Calculated properties

PBE+D3(BJ) run on tetragonal InGa2B2As5 [I-4m2] (remark: doubtful: the gap is so narrow that the bands may be inverted) finished: electron band mass = 0.05 m₀
rev-vdW-DF2 run on orthorhombic In2ClI [Amm2] finished: electron band mass = 0.25 m₀
DFT (r2SCAN) run on orthorhombic LiAgF2 [Pmn21] finished: theoretical energy gap = 1.7 eV
DFT (PBE) run on hexagonal SnC [P63mc] finished: V/N = 16 Å^3/atom
PET-OMat-S (machine-learned potential) run on trigonal Fe2Ni3 [P-3m1], -1.5% biaxial strain in the (0001) plane finished: V/N = 11 Å^3/atom
DFT (r2SCAN) run on monoclinic VW2MoSi8 [P2/m], +2% biaxial strain in the (010) plane finished: V/N = 14 Å^3/atom
DFT (PBE) run on Ir5Sn7 [I4mm], -4.5% biaxial strain in the (001) plane finished: lattice parameter along the a axis = 8.275 Å, c lattice constant = 6.798 Å, mass density = 12.79 g/cm^3, nearest-neighbor distance averaged over all atoms = 2.607 Å, shortest Sn–neighbor distance in the first coordination shell = 2.549 Å, maximum distance from Sn to its first-shell neighbors = 3.399 Å
DFT (PBEsol) run on wurtzite ZnO, -1.5% biaxial strain in the (0001) plane finished: V/N = 12 Å^3/atom; vs observed: unstrained ZnO (P63mc): volume = 11.80 Å³/atom (diffraction)
CHGNet 0.3.0+D3(BJ) (machine-learned potential) run on rock salt NaCl [Fm-3m] finished: V/N = 22 Å^3/atom; vs observed: volume = 22.19 Å³/atom (diffraction)
DFT (PBE) run on W2SSe3, 2D slab, +2% uniaxial strain in its plane, at right angles to a shortest lattice vector finished: theoretical lowest direct bandgap = 1.492 eV
DFT-LDA run on T2-MgAl2C2, -2.4% biaxial strain in the (11-20) plane (remark: doubtful: the k-points may have missed a band edge, or a crossing of bands) finished: electron band mass = 0.39 m₀
DFT (PBE) run on Bi [P63/mmc] finished: density of states N(E) averaged over approximately E_F ± 0.4 eV = 0.646 states/eV per atom, directionally averaged bare plasma frequency = 8.971 eV, bare in-plane plasma frequency ω_p,ab = 9.140 eV, Drude plasma energy ħω_p along the c axis = 8.624 eV, directionally averaged resistivity–mean free path product = 7.750 10⁻¹⁶ Ω m², ρλ figure of merit for basal-plane transport = 7.457 10⁻¹⁶ Ω m²
DFT (PBEsol) run on tetragonal YSc2InN4 [I-4m2], -1.6% uniaxial strain along [110] finished: theoretical lowest direct bandgap = 0.595 eV
PBE+D3(BJ) run on tetragonal InSb [P4/nmm] finished: V/N = 28 Å^3/atom; vs observed: InSb (F-43m): volume = 33.85 Å³/atom (diffraction)
GW (G₀W₀@PBE) run on ScInGaN3 [P3m1], +2.25% uniaxial strain along [1-100] finished: theoretical lowest direct bandgap = 1.210 eV
DFT-LDA run on orthorhombic CoNi3Si8 [Pmmm], at 5 GPa finished: V/N = 12 Å^3/atom
DFT (PBEsol) run on wurtzite MgO [P63mc], +1.5% shear strain between [11-20] and [1-100] finished: strain energy E_s = 0.434 meV atom⁻¹, shear component of the stress tensor = 0.678 GPa
PBE0@PBE run on Ga3P2As [Cm], Cm order finished: theoretical energy gap = 2.7 eV
DFT (PBEsol) run on rock salt VN, on the lattice of VC finished: density of states N(E) averaged over approximately E_F ± 0.2 eV = 0.866 states/eV per atom, Fermi-surface average of v_F = 4.288 10⁵ m/s, G_Hill = 158.6 GPa, Hill-averaged Young's modulus = 405.3 GPa, c11 = 596.5 GPa, c12 = 157.8 GPa; vs observed: VN (Fm-3m): C11 = 533 GPa (film, line-focus acoustic microscopy), C12 = 135 GPa (film, line-focus acoustic microscopy); unstrained VN (NaCl type, Fm-3m): shear modulus = 142 GPa; unstrained VN (cubic, Fm-3m): Young's modulus = 380 GPa (298 K)
DFT-LDA run on trigonal CoPt2Ni [P3m1], -1.5% biaxial strain in the (0001) plane finished: theoretical energy gap = 0.0 eV
DFT (PBE) run on tetragonal Pb3ZrTi2O9 [P4/mmm] finished: lowest optical phonon frequency at Γ (imaginary shown as negative) = -232.4 cm^-1
LAK run on Ag3Al [Fm-3m] finished: V/N = 18 Å^3/atom
DFT (PBE) run on orthorhombic tridymite (SiO2) [C2221] finished: lattice parameter along the a axis = 5.042 Å, cell length b = 8.898 Å, c lattice constant = 8.397 Å, mass density = 2.119 g/cm^3, nearest-neighbor distance averaged over all atoms = 1.620 Å, shortest Si–X distance (X any atom) = 1.616 Å; vs observed: a = 5.034, b = 8.755, c = 8.212 Å (diffraction, on the paper's own axes), density = 2.26 g/cm³ (α-tridymite, natural mineral)
DFT (PBEsol) run on In4PSb3 [P-4m2] finished: V/N = 32 Å^3/atom
DFT-LDA run on hexagonal MoN [P63/mmc], +1.6% biaxial strain in the (0001) plane finished: density of states N(E) averaged over approximately E_F ± 0.2 eV = 0.393 states/eV per atom
GW (G₀W₀@PBEsol) run on rhombohedral NaNbO3 [R3m], +0.8% biaxial strain in the (0001) plane finished: theoretical lowest direct bandgap = 4.982 eV; vs observed: unstrained NaNbO3 (Pbcm): smallest direct gap = 4.45 eV (295 K, spectroscopic ellipsometry)
DFT (r2SCAN) run on trigonal GaAlN2 [P3m1] finished: mass density = 4.742 g/cm^3, nearest-neighbor distance averaged over all atoms = 1.906 Å, lattice parameter along the a axis = 3.145 Å, c lattice constant = 5.097 Å, shortest Ga–X distance (X any atom) = 1.934 Å
DFT-LDA run on monoclinic W2F5 [C2/c] finished: mean first-shell distance ⟨R⟩ for the W site = 2.021 Å
SevenNet-0 (machine-learned potential) run on orthorhombic Fe4Co [Fmmm] (remark: doubtful: it relaxed to a cell whose proportions differ from the given one's by over 8%) finished: V/N = 11 Å^3/atom
AM05 run on tetragonal Na2Au [I4/mcm] finished: V/N = 25 Å^3/atom; vs observed: volume = 25.31 Å³/atom (diffraction)
DFT (PBEsol) run on tetragonal MgP2O6 [P42/mnm] finished: static k value = 17
MACE-MPA-0 (machine-learned potential) run on orthorhombic ZrSiO4 [Pmma] finished: formation energy per atom = -3.1 eV/atom; vs observed: ZrSiO4 (phase not stated): formation enthalpy = -2033.4 kJ/mol (298 K)